{"compound": "monoclinic YHo2Cs3Se6", "space_group": "C2/m, monoclinic", "method": "PET-OMat-S+D3(BJ) (machine-learned potential)", "remark": "not the ground state", "enthalpy of formation [eV per atom]": -1.77}
{"compound": "orthorhombic Pb5Se3Te2", "space_group": "Immm, orthorhombic", "system": "(010) face, 6.3 Å film", "method": "PET-OMat-S (machine-learned potential)", "specific surface energy [J/m2]": 0.08}
{"compound": "La2Ni3Si2", "space_group": "C2/m", "system": "(001) surface, 5.9 Å film", "method": "WC", "computed energy gap [eV]": 0.00}
{"compound": "hexagonal CuCNS", "space_group": "P6_3mc, hexagonal", "system": "In on the Cu site, 1 in 18", "method": "AM05", "computed largest spacing between adjacent energy levels near the Fermi level [eV]": 2.068, "computed gap between the highest occupied and lowest unoccupied levels [eV]": 2.068, "experiment": "undoped CuCNS (P63mc): band gap = 3.6 eV"}
{"compound": "SrPt3", "space_group": "C2/m", "system": "Au substituting for Pt (site 2 of 3), 1 in 27", "method": "PBEsol", "density of electronic states g(E) within roughly 0.4 eV on either side of the Fermi level [states/eV per atom]": 0.570}
{"compound": "rhombohedral Ca2Pt3Sn", "space_group": "R-3m, rhombohedral", "system": "Pd on the Pt site, 1 in 12", "method": "OFR2", "density of electronic states g(E) within roughly 0.4 eV on either side of the Fermi level [states/eV per atom]": 0.435}
{"compound": "RuCuO4", "space_group": "Pnc2", "system": "Sn substituting for Ru, 1 in 4", "method": "PBEsol", "remark": "doubtful: a missing or small moment may come from starting with too little spin, or none", "ΔE_sub [eV]": -0.34}
{"compound": "Ba4Ca5Se3Te6", "space_group": "C2", "method": "r2SCAN", "average volume per atom [Å³ per atom]": 35.3}
{"compound": "BaZnIn3", "space_group": "I4mm", "system": "neutral In-on-Ba antisite, 25-atom cell", "method": "LDA", "density of electronic states g(E) within roughly 0.4 eV on either side of the Fermi level [states/eV per atom]": 0.396}
{"compound": "rhombohedral Hf2Mn3Fe", "space_group": "R-3m, rhombohedral", "system": "neutral antisite Mn on the Hf sublattice, 24-atom cell", "method": "r2SCAN", "mean outward displacement of first-shell atoms from the defect site [angstrom]": -0.035, "displacement d_max of the most displaced host atom [angstrom]": 0.080}
{"compound": "tetragonal ScZrS", "space_group": "P4/nmm, tetragonal", "method": "HSE06", "computed energy gap [eV]": 0.00}
{"compound": "low-cristobalite BeF2", "system": "(001) face, 5.0 Å film", "method": "r2SCAN", "electron affinity (EA) [eV]": 1.71}
{"compound": "orthorhombic CoAsO4", "space_group": "Imma, orthorhombic", "method": "PBEsol", "G_Hill [GPa]": 84.71, "Young's modulus (Voigt–Reuss–Hill average) [GPa]": 208.3, "Poisson's ratio from the Hill-averaged bulk and shear moduli": 0.230, "longitudinal acoustic velocity (polycrystalline average) [km s⁻¹]": 6.798, "shear sound speed (polycrystalline) [km s⁻¹]": 4.028}
{"compound": "tetragonal LaIr2SnSb", "space_group": "P4/nmm, tetragonal", "method": "MACE-MPA-0 (machine-learned potential)", "G_Hill [GPa]": 27.08, "Young's modulus (Voigt–Reuss–Hill average) [GPa]": 75.57, "elastic stiffness c11 [GPa]": 154.8, "elastic stiffness c12 [GPa]": 75.03, "elastic stiffness c13 [GPa]": 120.0, "elastic stiffness c33 [GPa]": 191.5}
{"compound": "Sc5GaTe4", "space_group": "I4/m", "method": "PBEsol", "average volume per atom [Å³ per atom]": 23.7}
{"compound": "cubic NaRaIrH6", "space_group": "F-43m, cubic", "method": "PET-MAD-S 1.6 (machine-learned potential)", "average volume per atom [Å³ per atom]": 14.1}